First-principles data

* VSnSSe₃ (Pm, monoclinic), lattice parameters set to VPtSSe₃ values: DFT-PBE net magnetization 0.18 Bohr magnetons per atom
* FeB (Pnma, orthorhombic), under uniaxial strain of +1% in the [001] direction: DFT-PBE net magnetization 0.56 Bohr magnetons per atom; vs experiment: unstrained FeB (Pnma): saturation moment per atom = 0.549 μB (powder, magnetometry)
* GdAuIn (P6̄2m, hexagonal), sheared by +4.5% between the [112̄0] and [0001] axes: DFT-PBE net magnetization 2.38 Bohr magnetons per atom
* B-phase VO₂, under uniaxial strain of -3% in the [100] direction: DFT (LDA) net magnetization 0.32 Bohr magnetons per atom
* W₃ReS₆Se₂ (P3m1, trigonal): PBE+D3(BJ) net magnetization 0.04 Bohr magnetons per atom
* SrRuO₃ (I4/mcm, tetragonal): rVV10 net magnetization 0.38 Bohr magnetons per atom; vs experiment: SrRuO3 (orthorhombic): saturation moment per atom = 0.28 μB (low temperature)
* Al₂Mo (Fm3̄m, cubic): DFT-PBE (remark: doubtful) net magnetization 0.38 Bohr magnetons per atom
* SrCaMn₂Bi₄ (P4mm, tetragonal), under uniaxial strain of -1.2% in the [100] direction: DFT-PBEsol (remark: not the ground state) net magnetization 0.97 Bohr magnetons per atom